At the DFT-PBE level, Zr3Mo3Si2 [R32] shows a DOS within ~0.2 eV of EF of 1.062 states/eV per atom.
At the DFT-PBEsol level, lithium hydride [Fm3̄m] ([110], [001] shear strain component = +3.6%) shows a static k value of 14. Measurements on unstrained LiH (Fm-3m) find a static permittivity of 12.9 (298 K, 7Li isotope).
According to DFT-PBEsol, silver tetrafluoroaurate [I4/mcm] (+1% (001) biaxial strain) has an elastic strain energy of 0.204 meV atom⁻¹ and a mean in-plane stress σ∥ (positive = tensile) of 0.543 GPa.
At the DFT-PBEsol level, ZrNbN₂ (zirconium niobium nitride) [P4/mmm] (+1.5% [100] uniaxial strain) shows a DOS within ~0.2 eV of EF of 0.442 states/eV per atom, an elastic strain energy of 2.666 meV atom⁻¹ and a longitudinal stress in uniaxial tension (+) or compression (−) of 4.969 GPa.
At the HSE06@PBE level, KInTe₂ (potassium indium telluride) [I4/mcm] shows a calculated energy band gap of 1.7 eV.
At the DFT-PBEsol level, potassium trichlorocadmate [Pm3̄m] shows an enthalpy of formation of -1.4 eV atom⁻¹. As measured, KCdCl3 (Pnma) has a formation enthalpy of -844.7 kJ/mol, or -1.751 eV/atom (298 K, quoted from Glushko's handbook).
According to PW91, copper iron diselenide [R3̄m] (initial structure: C2/m) (remark: doubtful: it includes the strain energy of another functional's geometry) has an energy relative to the R3̄m phase of 0.08 meV atom⁻¹.
At the DFT-PBE level, the Pd-Fe compound PdFe [R3̄m] shows a DOS within ~0.2 eV of EF of 0.912 states/eV per atom, an avg. Fermi velocity vF of 3.723 10⁵ m/s, a spin polarization around the Fermi energy of -69.43 % and a maximum spin magnetic moment on a single atom of 2.918 Bohr magnetons. When PdFe (P4/mmm) is measured, the ordered moment is 3.01 μB (powder, for Fe, neutron diffraction at room temperature).
At the WC level, A15 Nb3Sn [Pm-3n] (at 6 GPa) shows a DOS within ~0.2 eV of EF of 1.407 states/eV per atom.
At the PBE0@PBE level, MgHg3Zn4S8 [Pm] shows a calculated energy band gap of 2.5 eV.
According to HSE06@PBE, CuPt-ordered Ga₀.₅Al₀.₅As has a calculated energy band gap of 1.4 eV.
According to MACE-MPA-0 (machine-learned potential), RuNi3Si8 [Cmmm] (+0.5% biaxial strain in the (001) plane) has an elastic strain energy of 0.352 meV atom⁻¹ and a mean in-plane stress σ∥ (positive = tensile) of 0.809 GPa.